We ran DFT-PBE on VMoS5 (space group I4mm, No. 107) (under an applied pressure of 8 GPa) and found that its atomic volume is 25.7 Å3/atom.
We ran optB88-vdW on ordered Ca0.5Sr0.5HfO3 (space group P4/mmm, No. 123) (under an applied pressure of 10 GPa) and found that its atomic volume is 13.0 Å3/atom.
We ran DFT-PBEsol on CdCePd (space group P-62m, No. 189) and found that its atomic volume is 21.7 Å3/atom.
We ran PET-OMat-S (machine-learned potential) on TaNbRu2 (space group P4/mmm) (+0.8% biaxial strain in the (001) plane) and found that its atomic volume is 16.3 Å3/atom.
When Li4TaCo3O8 (space group R-3m) is calculated with CHGNet 0.3.0+D3(BJ) (machine-learned potential), the atomic volume is 9.1 Å3/atom.
We ran DFT-PBE on YBi2O4Br (space group P4/mmm) and found that its atomic volume is 17.9 Å3/atom. In experiments on YBi2O4Br (P4/mmm), the volume is 17.10 Å³/atom (diffraction).
We ran DFT (LDA) on ordered ZnSe0.2Te0.8 (space group Imm2, No. 44) and found that its atomic volume is 26.5 Å3/atom.
We ran DFT-r2SCAN on Ta3Zr2NbN3 (space group Cm, No. 8) (biaxially strained by +1% in the (001) plane) and found that its atomic volume is 14.3 Å3/atom.
We ran SevenNet-0 (machine-learned potential) on BaNi2GeAs (space group C2/m, No. 12) (-2% uniaxial deformation along [010]) and found that its atomic volume is 20.2 Å3/atom.
We ran DFT-PBE on BaSrOS (space group P4/mmm) and found that its atomic volume is 25.7 Å3/atom.
When alpha-quartz SiO2 (space group P3121) is calculated with PET-OMat-S (machine-learned potential), the atomic volume is 13.3 Å3/atom. When it is measured, the volume is 12.57 Å³/atom (diffraction).
We ran MACE-MPA-0 (machine-learned potential) on LiCu3Al4O8 (space group C2, No. 5) and found that its atomic volume is 11.8 Å3/atom.
When ordered Cd0.5Hg0.25Zn0.25Se (space group Cm, No. 8) (biaxially strained by +1% in the (001) plane) is calculated with DFT-PBE, the atomic volume is 28.5 Å3/atom.
We ran DFT-PBEsol on Pt6SnSi2 (space group P-62m) and found that its atomic volume is 15.5 Å3/atom.
We ran PET-MAD-S 1.6 (machine-learned potential) on HfZrSi2O8 (space group I-4m2) (+1.2% uniaxial strain along [100]) and found that its atomic volume is 11.0 Å3/atom.
We ran MACE-MPA-0 (machine-learned potential) on LaLuAl2O6 (space group I-42m) (-1% uniaxial strain along [110]) and found that its atomic volume is 10.5 Å3/atom.
When Ti2PN (space group P4/mmm) is calculated with DFT-PBE, the atomic volume is 12.7 Å3/atom.
When Os2P2NI (space group Pc, No. 7) is calculated with DFT (LDA), the atomic volume is 15.5 Å3/atom.
We ran PBE+D3 on 4H-SiC (+2.4% uniaxial deformation along [1-100]) and found that its atomic volume is 10.5 Å3/atom. When unstrained SiC (R3m) is measured, the volume is 10.35 Å³/atom (diffraction).
When SrPbZrTiO6 (space group I-4) is calculated with DFT-PBE, the atomic volume is 13.3 Å3/atom.
We ran DFT (LDA) on Sn2CGe (space group Pmm2, No. 25) and found that its atomic volume is 20.2 Å3/atom.
When LaRu4P12 (space group Im-3) is calculated with DFT-r2SCAN, the atomic volume is 15.5 Å3/atom.
When GaAl2BN4 (space group P1, No. 1) is calculated with PET-MAD-S 1.6 (machine-learned potential) (remark: doubtful: the cells may differ in a second way, such as a distortion that only some of them made, so their differences needn't come from the stated change), the atomic volume is 9.9 Å3/atom.
When La2PdZn (space group P4/mmm, No. 123) is calculated with BLYP, the atomic volume is 27.1 Å3/atom.
When ordered Sn0.25Si0.25Ge0.5 (space group P3m1, No. 156) (biaxially strained by +1% in the (0001) plane) is calculated with GFN1-xTB (tight binding), the atomic volume is 25.9 Å3/atom.
When B1 YBi is calculated with DFT-r2SCAN, the atomic volume is 31.6 Å3/atom.
We ran rigid-ion Morse (force field) on Mg5ZnO6 (space group C2/m, No. 12) (-2.4% uniaxial deformation along [100]) and found that its atomic volume is 9.3 Å3/atom.
When hexagonal Ta5Si3 (biaxially strained by +1% in the (0001) plane) is calculated with PET-OMAD-S (machine-learned potential), the atomic volume is 16.0 Å3/atom. Measurements on unstrained Ta5Si3 (I4/mcm) find a volume of 15.76 Å³/atom (diffraction).
When WO3 (space group P4/nmm, No. 129) (biaxially strained by -1% in the (001) plane) is calculated with DFT-PBE, the atomic volume is 14.0 Å3/atom. Experimentally, unstrained WO3 (P4/nmm) has a volume of 13.83 Å³/atom (diffraction).
When Cu2PbO2 (space group C2/c) is calculated with DFT (LDA), the atomic volume is 14.0 Å3/atom. Experiment gives it a volume of 15.08 Å³/atom (diffraction).
When Sr2FeTaO6 (space group P4/mmm, No. 123) (-0.8% uniaxial deformation along [100]) is calculated with DFT-r2SCAN, the atomic volume is 12.7 Å3/atom. Experimentally, unstrained Sr2FeTaO6 (P21/c) has a volume of 12.57 Å³/atom (diffraction).
When AlLuO3 (space group P3m1, No. 156) is calculated with DFT-PBE, the atomic volume is 12.1 Å3/atom.